| Compound | Space group | System | Functional | Volume [Å³/atom] | lab value |
|---|---|---|---|---|---|
| TiNi4GeO8 | F-43m | +0.75% biaxial strain in the (111) plane | PBEsol | 10 | - |
| MoGeSi | I4mm | - | PET-OMat-S (machine-learned potential) | 14 | - |
| ordered Ga0.5Al0.5P | P-4m2 | -0.8% uniaxial strain along [100] | PBE | 21 | - |
| ordered K0.5Li0.5NbO3 | C2 | - | r2SCAN | 14 | - |
| ScLuAl2O6 | I-42m | - | r2SCAN | 10 | - |
| Pd3Fe2Mn | Pmmm | - | PBEsol | 14 | - |
| VWO4 | Cmmm | -1.2% uniaxial strain along [100] | WC | 10 | - |
| Ti2CoPtSi2 | P21/m | - | PBEsol | 14 | - |
| NiPt2CoSi4 | Pm | -3% biaxial strain in the (010) plane | PBEsol | 13 | - |
| rutile germanium dioxide | - | at 6 GPa | PET-MAD-S 1.6 (machine-learned potential) | 9 | GeO2 (P42/mnm) at ambient pressure: volume = 9.26 Å³/atom (diffraction) |
| Ga2NP | P3m1 | +3% biaxial strain in the (0001) plane | SevenNet-l3i5 (machine-learned potential) | 17 | - |
| GeSi5 | P-3m1 | - | GFN1-xTB (tight binding) | 22 | - |